Computed values

Formula & Symmetry & Theory & Result & experiment \\
\hline
rhombohedral Np3Rb3S8U & R-3m, no. 166 & r2SCAN+rVV10 & density of states effective mass for electrons 9.1 mₑ; CB effective density of states at room temperature 6.9e+20 cm^-3; energy separation to the next conduction band of the same spin 0.16 eV; opposite-spin CB edge relative to the overall CB minimum 0.99 eV; hole effective mass 1.3 mₑ; valence-band density-of-states effective mass 1.8 mₑ & - \\
monoclinic Ga2Ru3Sc2 & C2/m, no. 12 & r²SCAN & ρ × λ (worst axis) 36.5 ×10⁻¹⁶ Ω m² & - \\
orthorhombic Ga3Ir2Sr & Cmcm, no. 63 & r²SCAN & electron occupation of the 5d subshell per iridium atom 8.1; Ir 5d-band center vs. E_F (occupied states) -2.89 eV; electron occupation of the 4s subshell per gallium atom 1.1; Ga 4s-band center vs. E_F (occupied states) -7.24 eV; electron occupation of the 4p subshell per gallium atom 2.3; Ga 4p-band center vs. E_F (occupied states) -3.64 eV & - \\
monoclinic F3Rb2Tl & C2/m, no. 12 & HSE06 & computed minimum direct band gap 5.16 eV; computed electronic band gap E_g with SOC included 4.97 eV; computed smallest same-k valence-to-conduction gap with SOC 4.99 eV & - \\
orthorhombic Ba6Bi3O & Cmc21, no. 36 & r2SCAN+rVV10 & formation energy -1.40 eV/atom & - \\
monoclinic Cu2GePd6 & C2/m, no. 12 & r²SCAN & average Bader volume of Pd 15.4 Å3; average Bader volume of Cu 11.1 Å3; average Bader volume of Ge 12.8 Å3 & - \\
monoclinic NiC4O4·6H2O & P21/c, no. 14 & HSE06 & computed minimum direct band gap 4.46 eV & - \\
BaCa2LaAu4 & R-3m & r²SCAN & Ba 5d PDOS at E_F (states/eV/Ba atom) 0.79; Ca 3d PDOS at E_F (states/eV/Ca atom) 0.38; La 5d PDOS at E_F (states/eV/La atom) 1.06; La 4f PDOS at E_F (states/eV/La atom) 0.12; Au 5d PDOS at E_F (states/eV/Au atom) 0.049 & - \\
triclinic Br8RbSn2V & P-1, no. 2 & r2SCAN+U+rVV10 & valence band effective density of states N_v at room temperature 2e+20 cm^-3; E(VB) − E(VB−1) in the spin channel of the valence-band maximum 0.00 eV; absolute energy difference between the majority- and minority-spin VBMs 0.03 eV & - \\
CaRh3O4 & Pm-3n & r²SCAN & ε″ (interband, 0.5 eV) 46; ε″ (interband, 0.75 eV) 16; ε″ (interband, 1 eV) 8.2; ε″ (interband, 1.25 eV) 7.1; ε″ (interband, 1.5 eV) 7.6; ε″ (interband, 2 eV) 5.3 & - \\
rhombohedral AgCa4PdPt2 & R-3m, no. 166 & r²SCAN & ε″ (interband, 3 eV) 5.1; ε″ (interband, 5 eV) 3.5 & - \\
orthorhombic AgSr3 & Pnma, no. 62 & r²SCAN & formation energy -0.15 eV/atom & - \\
monoclinic FeMgY4 & C2/m, no. 12 & r²SCAN & mean atomic volume 28.1 Å³/atom & - \\
tetragonal Rh2Ti3 & P4/mmm, no. 123 & r²SCAN & absorption cross section per particle volume (C_abs/V) for a small sphere immersed in water, 400 to 700 nm 12 μm²/μm³; absorption cross section per particle volume (C_abs/V) for a small sphere immersed in water, 700 to 1350 nm 5.7 μm²/μm³ & - \\
tetragonal Au4Ba2BiGa3 & P-4m2, no. 115 & r²SCAN & formation energy -0.60 eV/atom & - \\
rhombohedral S8Ti3V & R-3m, no. 166 & r2SCAN+rVV10 & mean atomic volume 19.4 Å³/atom & - \\
Zr2Mn3Fe & Ama2 & r²SCAN & maximum local spin magnetic moment μ_spin within a sphere 3.16 μ_B; E(best non-AM order) − E(best AM order) -32 meV per magnetic atom & - \\
triclinic Na3O6Ti2V & P-1, no. 2 & r2SCAN+U & formation energy -2.62 eV/atom & - \\
monoclinic Mn3Ni3O16Te2 & Cm, no. 8 & r2SCAN+U & C44 69.5 GPa; C55 70.4 GPa; C66 72.7 GPa; C15 10.6 GPa; C25 1.0 GPa; C35 12.2 GPa & - \\
orthorhombic CCo2Nd2Si & Immm, no. 71 & r²SCAN & absorption cross section per particle volume (C_abs/V) for a small sphere immersed in water, 400 to 700 nm 20 μm²/μm³; absorption cross section per particle volume (C_abs/V) for a small sphere immersed in water, 700 to 1350 nm 4.9 μm²/μm³ & - \\
cubic Ge6Os7U4 & Im-3m, no. 229 & r²SCAN & magnetisation μ_0M 0.29 T; electron spin polarisation at ε_F 63 % & - \\
monoclinic K2PaPbS4 & P2/m, no. 10 & r2SCAN+rVV10 shifted to the HSE06 gap & n_∞ 2.22; electronic part of the relative permittivity (ε_el) 4.94; refractive index n (λ = 589 nm) 2.33; long-wavelength Δn 0.191; birefringence at 589 nm 0.229; direct absorption onset at α = 1 μm⁻¹ 2.69 eV & - \\
orthorhombic CoLaMg2 & Cmcm, no. 63 & r²SCAN & formation energy -0.01 eV/atom & - \\
La2MnPt4Ge3 & P-4m2 & r²SCAN & size of the spin moment per manganese atom with spin-orbit interaction included 3.91 μ_B & - \\
Ti2Rh2In & P4/mbm & r²SCAN & ε″ (interband, 0.5 eV) 65; ε″ (interband, 0.75 eV) 47; ε″ (interband, 1 eV) 36; ε″ (interband, 1.25 eV) 26; ε″ (interband, 1.5 eV) 28; ε″ (interband, 2 eV) 29 & - \\
tetragonal Cu2HfZr3 & P4mm, no. 99 & r²SCAN & ε″ (interband, 0.5 eV) 59; ε″ (interband, 0.75 eV) 49; ε″ (interband, 1 eV) 39; ε″ (interband, 1.25 eV) 34; ε″ (interband, 1.5 eV) 31; ε″ (interband, 2 eV) 21 & - \\
Hf2CBi2 & R-3m & r2SCAN+rVV10 & Drude plasma energy ħΩ_p 5.75 eV; root-mean-square Fermi velocity 9.17 ×10⁵ m/s; bulk resistivity × electron mean free path 14.9 ×10⁻¹⁶ Ω m²; smallest intraband plasma frequency 1.61 eV; max. plasma freq. 6.95 eV; product of resistivity and electron mean free path along the most favourable axis 10.4 ×10⁻¹⁶ Ω m² & - \\
orthorhombic CeN3P & Cmcm, no. 63 & r2SCAN shifted to the HSE06 gap & computed absorption edge offset above E_g 0.16 eV; direct absorption onset at α = 10 μm⁻¹ 2.76 eV; α_direct at λ = 589 nm 0.00 per μm; ideal solar cell efficiency η (thickness L = 0.5 μm, direct absorption) 9.6 % & - \\
YNbO4 & P2/c & HSE06 & computed band gap 4.98 eV & YNbO4 (C2/c): band gap 4.1 eV (powder, absorption edge and luminescence excitation) \\
tetragonal Fe2ScTi & P4/mmm, no. 123 & r²SCAN & ε″ (interband, 3 eV) 14; ε″ (interband, 5 eV) 8.5 & - \\
monoclinic CuIn2 & C2/c, no. 15 & r²SCAN & Cu 3d PDOS at E_F (states/eV/Cu atom) 0.082; In 5s PDOS at E_F (states/eV/In atom) 0.098; In 5p PDOS at E_F (states/eV/In atom) 0.33 & - \\
Er10Ru10C19 & Cm & r²SCAN & Er 5d PDOS at E_F (states/eV/Er atom) 0.21; Ru 4d PDOS at E_F (states/eV/Ru atom) 0.77; C 2p PDOS at E_F (states/eV/C atom) 0.15 & - \\